Crystal & Symmetry & Case & Functional & Remark & Debye temperature derived from elastic moduli [K] & expt. \\
\hline
B2 MgY & - & initial space group: Pmma & PET-OMat-S (machine-learned potential) & - & 277.8 & - \\
wurtzite GaP & P63mc & - & SCAN & - & 444.8 & GaP (zincblende, F-43m): Debye temperature 445 K \\
Mn$_{3}$Pd & Pm$\bar{3}$m & - & GGA-PBEsol & not the ground state & 604.5 & - \\
ordered Ga$_{0.5}$Al$_{0.5}$P & P3m1 & - & GGA-PBEsol & - & 465.6 & - \\
Ga$_{2}$InSb$_{3}$ & Imm2 & - & LDA & doubtful & 230.6 & - \\
GaBSb2 & P3m1 & - & GGA-PBEsol & - & 300.0 & - \\
Mo$_{2}$NbTi & Fm$\bar{3}$m & - & GGA-PBEsol & - & 321.8 & - \\
iron(III) tantalate & F222 & - & MACE-MPA-0 (machine-learned potential) & - & 440.8 & - \\
CuPt-ordered GaP$_{0.5}$As$_{0.5}$ & R3m & - & LDA & - & 387.5 & - \\
AlAsIn$_{2}$P$_{2}$ & P3m1 & - & r²SCAN & - & 327.5 & - \\
cubic perovskite lead titanate & - & optimization started from an orthorhombic Pmmm cell & vdW-DF-C09 & - & 512.6 & PbTiO3 (P4mm): Debye temperature 337 K (polycrystal, calorimetric, specific heat) \\
ordered Sn$_{0.5}$Ge$_{0.5}$ & P6$_{3}$/mmc & - & GFN1-xTB (tight binding) & doubtful: it relaxed to a cell whose proportions differ from the given one's by over 8% & 262.2 & - \\
Hf2CN & P4/mmm & - & GGA-PBE & - & 552.7 & - \\
rock-salt CrN & Fm-3m & - & GGA-PBEsol & not the ground state & 644.1 & - \\
ordered Sn$_{0.5}$Ge$_{0.5}$O$_{2}$ & Cmmm & - & GGA-PBEsol & - & 602.0 & - \\
Heusler FeRu$_{2}$Sn & - & - & rev-vdW-DF2 & - & 398.1 & - \\
As$_{2}$In$_{3}$Sb & Cm & ordered Cm structure with 50% unlike-atom pairs & PET-OMAD-S (machine-learned potential) & - & 214.1 & - \\
HgIPSr & Pmm2 & - & GGA-PBE & - & 157.5 & - \\
AlB2-type yttrium diboride & - & - & GGA-PBEsol & - & 796.4 & - \\
strontium digallide & P6/mmm & - & PW91 & - & 281.9 & - \\
ordered Ga$_{0.2}$Al$_{0.8}$As & Imm2 & - & PET-MAD-S 1.6+D3(BJ) (machine-learned potential) & - & 368.7 & - \\
BiCa$_{6}$Cl$_{6}$P & P4/mmm & - & GGA-PBE & - & 303.0 & - \\
AlB$_{5}$N$_{6}$ & P3m1 & - & GGA-PBEsol & - & 1520 & - \\
rocksalt tin monosulfide & Fm$\bar{3}$m & - & rev-vdW-DF2 & - & 286.6 & SnS (orthorhombic, Pnma): Debye temperature 270 K (80 K) \\